compound	space group	case	measured	method	remark	result
triclinic NO<sub>2</sub>	No. 2	at 3 GPa	-	rVV10	doubtful	orientationally averaged effective hole mass (harmonic average) 0.981 m_e
rhombohedral LaCsOTe	No. 160	-	-	hybrid DFT (HSE06)	-	E<sub>form</sub> -2.00 eV atom⁻¹
cubic Si	No. 221	+2.25% biaxial strain in the (001) plane, other dimensions held	-	AM05	-	density of states within about 0.2 eV of the Fermi energy 0.432 states/eV per atom; Fermi velocity averaged over the Fermi surface 13.10 10⁵ m/s
hexagonal MoTe<sub>2</sub>	No. 186	-	MoTe2 (P63/mmc): volume = 24.96 Å³/atom (diffraction)	r2SCAN+rVV10	-	cell volume per atom 25.5 Å3/atom
SrSnS3	Pm-3m	-	-	PBEsol+SOC	-	density of states within about 0.2 eV of the Fermi energy 0.442 states/eV per atom
monoclinic RuPd<sub>3</sub>Te<sub>6</sub>	No. 8	-	-	DFT (LDA)	doubtful: it includes the strain energy of another functional's geometry	E<sub>form</sub> -0.16 eV atom⁻¹
rhombohedral CuFeS<sub>3</sub>	No. 148	-	-	DFT-PBEsol	-	cell volume per atom 14.7 Å3/atom
Ba2Si3O8	P21	-1.5% biaxial strain in the (001) plane	-	HSEsol+SOC	-	computed minimum vertical band gap 6.232 eV
trigonal InCu<sub>2</sub>AgAu<sub>2</sub>	No. 156	-	-	DFT-PBEsol	-	crystallographic density D<sub>x</sub> 12.84 g cm⁻³; mean distance to the closest neighbouring atom 2.665 Å; lattice parameter a 4.461 Å; lattice parameter c 5.582 Å; average distance from the Au site to its first coordination shell 2.874 Å
tetragonal Ag<sub>2</sub>AuMg<sub>3</sub>	No. 123	-	-	DFT (r2SCAN)	-	computed VBM–CBM gap 0.00 eV
monoclinic Pt<sub>2</sub>SnSe<sub>6</sub>	No. 12	-	-	HSE06+D3(BJ)	-	electron effective mass m* 0.41 m_e
trigonal W<sub>4</sub>HfSi<sub>3</sub>C<sub>8</sub>	No. 156	-	-	DFT (LDA)	-	density of states within about 0.4 eV of the Fermi energy 0.445 states/eV per atom
HfTiSi4C6	Cm	-	-	MACE-MPA-0 (machine-learned potential)	-	G<sub>VRH</sub> 62.69 GPa; aggregate Young's modulus Y (VRH) 166.4 GPa; Poisson's ratio from the Hill-averaged bulk and shear moduli 0.327; polycrystalline longitudinal sound velocity 7.121 km s⁻¹; aggregate shear-wave velocity V<sub>S</sub> 3.611 km s⁻¹; elastic Debye temperature θ<sub>D</sub> 529.0 K
trigonal Rh<sub>7</sub>Cu<sub>5</sub>	No. 156	-	-	DFT-PBEsol	-	density of states within about 0.4 eV of the Fermi energy 1.193 states/eV per atom
orthorhombic Ti<sub>6</sub>ZrHfGe<sub>4</sub>	No. 38	-	-	hybrid DFT (HSE06)	-	computed VBM–CBM gap 0.00 eV
Ag3PO4	I-42m	-	Ag3PO4 (P-43n): volume = 13.68 Å³/atom (diffraction)	r2SCANh	-	cell volume per atom 14.2 Å3/atom